First-principles data

When trigonal SiSbH in P3m1, trigonal is calculated with r²SCAN+D3(BJ), the electron band mass is 0.26 m₀.
In experiments on AgBF4 (Pnma), the volume is 12.09 Å³/atom (diffraction). When orthorhombic AgBF4 in Cmcm, orthorhombic is calculated with LDA, the volume is 12.0 A^3/atom.
We ran r²SCAN+D3(BJ)-ATM on KRbH2F4 in I422 (at 4 GPa) and found that its min. optical phonon freq. at Γ (imag. as negative) is 62.13 cm^-1, its mean high-frequency relative permittivity is 1.988, its mean long-wavelength refractive index is 1.410 and its birefringence (ne − no) is -0.017.
We ran PBEsol on tetragonal Na2BaSiTe4 in I-42m, tetragonal and found that its mh* (harmonic average over directions) is 0.684 m₀.
When Mg2RhAl2In in C2/m is calculated with rev-vdW-DF2 (remark: doubtful: the cell and its end members may not have kept one structure), the energy of mixing ΔE_mix (reference states: Mg2RhAl3 and Mg2RhIn3, both in space group R-3m) is 23.20 meV/atom.
When monoclinic Sc3BrCl2I6 in Cm, monoclinic is calculated with r²SCAN (remark: doubtful: it includes the strain energy of another functional's geometry), the E_f is -1.65 eV/atom.
When cubic Ca4Ga6O13 in I-43m, cubic is calculated with HSE12s, the volume is 15.7 A^3/atom.
In the lab, unstrained AlN (P63mc) shows an electron mobility of 426 cm²/(V s) and a hole mobility of 14 cm²/(V s) (298 K). We ran PBEsol on HSE06 bands + spin-orbit coupling on 3C-AlN (-1.5% axial strain in the [111] direction) and found that its orientation-averaged electron mobility at room temperature is 612.2 cm² V⁻¹ s⁻¹, its longitudinal electron mobility (parallel to stress, 300 K) is 567.2 cm² V⁻¹ s⁻¹, its mean electron mobility transverse to the applied stress at room temperature is 634.7 cm² V⁻¹ s⁻¹, its μh (300 K, directional average) is 47.13 cm² V⁻¹ s⁻¹, its hole mobility parallel to the applied stress at room temperature is 110.9 cm² V⁻¹ s⁻¹ and its average hole mobility perpendicular to the stress at room temperature is 15.23 cm² V⁻¹ s⁻¹.
When tetragonal BeAg2TiSe4 in I-4, tetragonal is calculated with PET-OMat-S (machine-learned potential), the bulk modulus B is 55 GPa.
We ran r²SCAN on monoclinic NiPdAg2O4 in P2/m, monoclinic (+1% (001) biaxial strain) and found that its largest Ag–ligand distance in the first coordination shell is 2.162 angstrom and its εzz (z normal to the (001) plane) is -1.023 %.
When tetragonal Ta2RhNiCu2Al2 in P-4m2, tetragonal is calculated with HSE06, the calculated electronic band gap is 0.00 eV.
We ran HSE06+BSE on trigonal Al6AsN5 in P31m, trigonal and found that its refractive index n at 589 nm with electron-hole interaction is 2.501.
When tetragonal Ca6MgCd3In2 in I4mm, tetragonal is calculated with PBEsol, the min. optical phonon freq. at Γ (imag. as negative) is 35.15 cm^-1.
We ran HSE06 on tetragonal LaLu2Zn in P4mm, tetragonal and found that its E_f is -0.13 eV/atom.
When orthorhombic In2STe2 in Imm2, orthorhombic is calculated with PET-OMAD-S (machine-learned potential), the average lattice thermal conductivity at room temperature is 1.979 W m-1 K-1 and the κl,avg (300 K, no isotope scattering) is 1.994 W m-1 K-1.
When monoclinic LuTaS4 in C2/c, monoclinic is calculated with PBEsol, the min. optical phonon freq. at Γ (imag. as negative) is 69.66 cm^-1.
When Ta2Co3Cu in R-3m (+6.75% shear strain between [0001] and [1-100]) is calculated with EAM (force field), the min. optical phonon freq. at Γ (imag. as negative) is 33.25 cm^-1.
When CsNa2Bi in Pmmn (-0.5% uniaxial strain along [010]) is calculated with MACE-MPA-0 (machine-learned potential) (remark: without LO-TO splitting), the highest-frequency Γ mode without LO–TO splitting is 170 cm^-1.
We ran HSE06 on In3Sc2Os in P4/mmm and found that its E_f is -0.37 eV/atom.
When Cs2AuPbF6 in Fm-3m is calculated with SevenNet-l3i5 (machine-learned potential), the bulk modulus B is 46 GPa.
We ran PET-OMat-S (machine-learned potential) on rhombohedral NaTlSe2 in R3m, rhombohedral (remark: without LO-TO splitting) and found that its highest-frequency Γ mode without LO–TO splitting is 154 cm^-1.
We ran PET-OMat-S (machine-learned potential) on rhombohedral YCo2Zn in R3m, rhombohedral and found that its min. optical phonon freq. at Γ (imag. as negative) is 108.6 cm^-1.
We ran HSE06 on rhombohedral BaTiP2 in R-3m, rhombohedral and found that its calculated electronic band gap is 0.00 eV.
We ran PBEsol on trigonal RbSnP in P3m1, trigonal and found that its bulk modulus B is 30 GPa.
We ran PBEsol on orthorhombic YGaAl3N5 in Imm2, orthorhombic (same cell size and shape as InGaAl3N5) and found that its static dielectric constant ε0 is 10.3.
In the lab, CaAgP (P-62m) shows a volume of 19.93 Å³/atom (diffraction). We ran PBEsol on cubic CaAgP in F-43m, cubic and found that its volume is 21.1 A^3/atom.
When Ni3In2Se2 (R-3m) at ambient pressure is measured, a = 5.43, c = 14.24 Å (295 K, powder XRD). When shandite-type Ni3In2Se2 (pressurized to 8 GPa) is calculated with r²SCAN, the cell length a is 5.269 angstrom, the c is 13.83 angstrom, the density is 8.445 g/cm3, the mean nearest-neighbor separation is 2.378 angstrom, the minimum first-shell coordination distance d_min of Se is 2.250 angstrom and the largest Se–ligand distance in the first coordination shell is 2.250 angstrom.
When monoclinic Sr2Sn4TeS5 in C2, monoclinic is calculated with HSE06 (remark: doubtful: it includes the strain energy of another functional's geometry), the energy of mixing ΔE_mix (reference states: SrSn2Te3 and SrSn2S3, both in space group Immm) is 10.55 meV/atom.
We ran TPSS on rhombohedral PdPt2Sb2 in R-3m, rhombohedral (remark: doubtful: it includes the strain energy of another functional's geometry) and found that its E_f is -0.35 eV/atom.
We ran HSE06 on BaSnN2 in P4/nmm and found that its volume is 17.7 A^3/atom.
We ran SCAN on tetragonal Fe8B3C in P422, tetragonal and found that its DOS near EF (about ±0.4 eV) is 0.475 states/eV per atom, its spin polarization near EF is -43.61 % and its maximum spin magnetic moment on a single atom is 2.404 μB.
When HgZn2SeTe2 in P3m1 is calculated with r²SCAN+D3(BJ) (remark: doubtful: it includes the strain energy of another functional's geometry), the E_f is -0.46 eV/atom.